Calculated properties

* KAsF6 in P3m1, #156: r2SCAN+rVV10 volume 15.3 Å³/atom [experiment: KAsF6 (R-3): volume 14.17 Å³/atom (291 K, diffraction)]